Computed values

When C1 Si1 V2 [Pmn2_1, orthorhombic] is calculated with BLYP (remark: doubtful: it includes the strain energy of another functional's geometry), the formation enthalpy is -0.25 eV atom⁻¹.
We ran r²SCAN+D3(BJ) on Bi1 O6 Sc1 Sr2 [I4/m, tetragonal] and found that its wavenumber of the lowest-lying optical phonon at the Brillouin zone centre (negative if imaginary) is -82.77 1/cm, its orientationally averaged electronic relative permittivity ε_r,∞ is 4.357, its directionally averaged long-wavelength refractive index is 2.087 and its signed birefringence (n_ε − n_ω) is 0.026.
We ran AM05 on In2GaAs2P [Cm] (remark: doubtful: it includes the strain energy of another functional's geometry) and found that its formation enthalpy is -0.25 eV atom⁻¹.
When CsAlSe2 [Ama2] (on the lattice of CsAlTe2) is calculated with HSE06, the computed min. direct gap is 3.120 eV.
When Na2La2SSe3 [P3m1] is calculated with HSE06, the formation enthalpy is -1.95 eV atom⁻¹.
When P1 S3 Sn1 [R-3, rhombohedral] (uniaxially strained by -2% along [11-20]) is calculated with r²SCAN+rVV10, the wavenumber of the lowest-lying optical phonon at the Brillouin zone centre (negative if imaginary) is 46.62 1/cm.
When Ba1 Ge1 Mn1 [P4/nmm, tetragonal] is calculated with r²SCAN (remark: doubtful: it relaxed to a cell whose proportions differ from the given one's by over 8%), the net magnetization is 1.37 Bohr magnetons per atom.
We ran HSEsol on hcp Ag [P63/mmc] (-2% biaxial strain in the (11-20) plane) and found that its electronic DOS in a window of about ±0.2 eV centered on the Fermi energy is 0.234 states/eV per atom, its mean magnitude of the group velocity on the Fermi surface is 14.79 10⁵ m/s, its E_strain is 6.619 meV/atom and its direction-averaged in-plane stress σ_ip (positive for tension) is -3.332 GPa.
We ran r²SCAN on F1 Mg1 O4 P1 Sr1 [C2/c, monoclinic] and found that its atomic volume is 12.2 Å3/atom.
When Al8 Co1 Zr2 [P4/mmm, tetragonal] is calculated with PBEsol, the room-temperature resistivity is 14.3 uOhm cm.
When Ge2 Hf1 Nb1 [R-3m, rhombohedral] is calculated with PBEsol (remark: without LO-TO splitting), the highest Γ-point phonon frequency is 268 1/cm.
We ran HSE06 on F6 Li1 Pt1 [R-3, rhombohedral] and found that its electronic DOS in a window of about ±0.2 eV centered on the Fermi energy is 0.678 states/eV per atom.
We ran HSE06 on Hf3 Mo1 Ru2 [P4/mmm, tetragonal] and found that its wavenumber of the lowest-lying optical phonon at the Brillouin zone centre (negative if imaginary) is 74.67 1/cm.
We ran PET-OMat-S (machine-learned potential) on Al1 Ga3 P2 Sb2 [P3m1, trigonal] and found that its elastic stiffness constant C44 is 24.62 GPa, its Poisson's ratio from the Hill-averaged bulk and shear moduli is 0.271, its estimated Vickers hardness (empirical correlation) is 4.540 GPa, its polycrystalline longitudinal sound velocity is 4.654 km/s, its v_t (polycrystal) is 2.607 km/s and its elastic Debye temperature θ_D is 293.8 K.
When Bi1 Sb1 Te5 [Cm, monoclinic] (uniaxially strained by -3% along [010]) is calculated with PET-MAD-S 1.6+D3(BJ) (machine-learned potential), the E_strain is 4.715 meV/atom and the uniaxial stress σ (positive in tension) is -1.379 GPa.
When Al1 Ga1 In2 S2 Se4 [P1, triclinic] is calculated with PBEsol (remark: doubtful), the orientationally averaged electronic relative permittivity ε_r,∞ is 7.155 and the directionally averaged long-wavelength refractive index is 2.675.
We ran r²SCAN on Co2 Ge2 Zr1 [I4/mmm, tetragonal] ((110) in-plane biaxial strain of -0.8%) (remark: without LO-TO splitting) and found that its highest Γ-point phonon frequency is 341 1/cm.
In the lab, Ni1 O1 (Fm-3m) shows a volume of 9.11 Å³/atom (diffraction). We ran HSE06 on Ni1 O1 [R-3m, rhombohedral] and found that its atomic volume is 9.1 Å3/atom.
We ran PET-OMat-S (machine-learned potential) on CrMoSi3C5 [R3m] and found that its wavenumber of the lowest-lying optical phonon at the Brillouin zone centre (negative if imaginary) is 80.35 1/cm.
When Mo1 Se6 Sn1 W1 [Cm, monoclinic] (lattice fixed to that of SnWMoS6) is calculated with r²SCAN+rVV10 (remark: without LO-TO splitting), the highest Γ-point phonon frequency is 333 1/cm.
When MgLaCu2 [R-3m] is calculated with MS-B86bl, the atomic volume is 20.8 Å3/atom.
When Bi2 Hf3 P2 Ta1 [P3m1, trigonal] is calculated with r²SCAN+SOC, the atomic volume is 20.7 Å3/atom.
When Ir1 Li1 Sn1 Zr1 [F-43m, cubic] is calculated with HSE06, the formation enthalpy is -0.95 eV atom⁻¹.
We ran optB88-vdW on Mg1 P1 Pt1 [P-6m2, hexagonal] and found that its computed bandgap is 0.00 eV.
We ran HSE06+D3 on In1 S4 Sb1 [P2/m, monoclinic] (uniaxially strained by -1% along [010]) and found that its maximum distance from In to its first-shell neighbors is 2.646 angstrom and its mean transverse strain ε_trans is 0.253 %.
We ran LDA on ordered Si0.5Ge0.5 [Fmmm, orthorhombic] (under 2 GPa pressure) and found that its wavenumber of the lowest-lying optical phonon at the Brillouin zone centre (negative if imaginary) is 96.91 1/cm.
We ran SevenNet-l3i5 (machine-learned potential) on SrCo2As2 [I4/mmm] and found that its formation enthalpy is -0.64 eV atom⁻¹.
We ran PBEsol on P1 Sc2 Se1 [R-3m, rhombohedral] and found that its formation enthalpy is -1.71 eV atom⁻¹.
When Ga1 Li3 [Fm-3m, cubic] ((110) in-plane biaxial strain of -2.4%) is calculated with LDA, the electronic DOS in a window of about ±0.2 eV centered on the Fermi energy is 0.371 states/eV per atom, the mean magnitude of the group velocity on the Fermi surface is 8.369 10⁵ m/s, the E_strain is 4.696 meV/atom and the direction-averaged in-plane stress σ_ip (positive for tension) is -2.242 GPa.
We ran HSE12+SOC on Ba1 Ca2 I8 Sr1 [Immm, orthorhombic] and found that its computed bandgap is 4.64 eV.
We ran CHGNet 0.3.0 (machine-learned potential) on Ru3 Zr5 [P4/mmm, tetragonal] (remark: without LO-TO splitting) and found that its highest Γ-point phonon frequency is 172 1/cm.
As measured, Nb1 S2 (3-layer polytype, R3m) has a highest zone-centre phonon of 450 cm⁻¹ (Raman spectroscopy). We ran r²SCAN+D3(BJ) on Nb1 S2 [P6_3/mmc, hexagonal] (remark: without LO-TO splitting) and found that its highest Γ-point phonon frequency is 415 1/cm.